DFT results

Experimentally, NiAsS (P213) has a volume of 15.28 Å³/atom (diffraction).
Q: What does GGA-PBEsol give for gersdorffite (NiAsS) [P2_13]?
A: The V/N is 14.7 A^3/atom.

In the lab, Au (Fm-3m) at ambient pressure shows a volume of 16.96 Å³/atom (diffraction).
Task: estimate the EAM (force field) result for Au [Fm-3m] (at 6 GPa).
Answer: V/N 16.3 A^3/atom

Measurements on InP (F-43m) find an electron mass of 0.077 m_e (at Γ).
Task: estimate the GGA-PBEsol result for zinc-blende InP [F-43m].
Answer: electron effective mass 0.05 m₀

Task: estimate the GGA-PBEsol result for Zn2SSe [P-4m2] ((001)-plane biaxial strain: -1%).
Answer: G_Hill 31.22 GPa, aggregate Young's modulus Y (VRH) 82.25 GPa, c11 126.1 GPa, c12 36.63 GPa and c13 61.39 GPa

Measurements on HgAl2S4 (I-4) find a volume of 22.07 Å³/atom (diffraction).
Q: What does GGA-PBEsol give for defect chalcopyrite HgAl2S4?
A: The V/N is 22.1 A^3/atom.

As measured, SrO (Fm-3m) has a = 5.156 Å (cubic) and a density of 5.009 g/cm³ (298 K).
Task: estimate the GGA-PBEsol result for rock-salt SrO [Fm-3m].
Answer: unit cell dimension a 5.123 Å, D_calc 5.119 g cm⁻³, mean nearest-neighbour distance 2.561 Å, d_min(Sr–first shell) 2.561 Å and longest Sr–neighbour distance in the first coordination sphere 2.561 Å

When unstrained Cu2O (cuprite, Pn-3m) is measured, the electron mass is 1 m_e (single crystal, 1.2 K, magneto-absorption up to 32 T with exciton level fit).
Task: estimate the LDA (VWN) result for cuprite (Cu2O) ((001)-plane biaxial strain: -0.5%).
Answer: electron effective mass 0.95 m₀

Q: What does PET-OMAD-S (machine-learned potential) give for CsCl-type YTl [Pm-3m] (remark: without LO-TO splitting)?
A: The top zone-centre optical mode is 103 cm⁻¹.

Q: What does GGA-PBE give for Ti3NbN4 [Pm-3m]?
A: The V/N is 9.9 A^3/atom.

Experimentally, unstrained C (diamond, Fd-3m) has a density of 3.51 g/cm³ (type IIa).
Q: What does GGA-PBEsol give for C [Fd-3m] ((001)-plane biaxial strain: -2%)?
A: The D_calc is 3.673 g cm⁻³, the mean nearest-neighbour distance is 1.522 Å, the d_min(C–first shell) is 1.522 Å, the longest C–neighbour distance in the first coordination sphere is 1.522 Å and the strain along the (001) plane normal is 0.538 %.

Q: What does PBE+D3(BJ) give for Janus SnSSe [P3m1] ((0001)-plane biaxial strain: +3%)?
A: The c33 is 27.94 GPa, the c44 is 12.84 GPa, the strain energy per atom is 15.27 meV per atom, the average in-plane stress (tensile positive) is 3.283 GPa and the Poisson's ratio (Hill) is 0.247.

In experiments on GaN (P63mc), the thermal conductivity is 2 W/(cm K) (single crystal, 1e+18 carriers per cm³, in the basal plane, 298 K, n-type, laser flash) and the thermal conductivity is 2 W/(cm K) (single crystal, 1e+18 carriers per cm³, along c, 298 K, n-type, laser flash). In experiments on unstrained GaN (wurtzite, P63mc), the thermal conductivity is 2.3 W/(cm K).
Task: estimate the PET-MAD-S 1.6 (machine-learned potential) result for hexagonal GaN ((0001)-plane biaxial strain: -1.5%).
Answer: isotropic average of the lattice thermal conductivity tensor at 300 K 237.7 W m-1 K-1, lattice thermal conductivity perpendicular to the c axis at 300 K 238.8 W m-1 K-1, κ_ph ∥ c at 300 K 235.6 W m-1 K-1 and isotopically pure lattice thermal conductivity κ_pure at 300 K, averaged over x, y and z 323.6 W m-1 K-1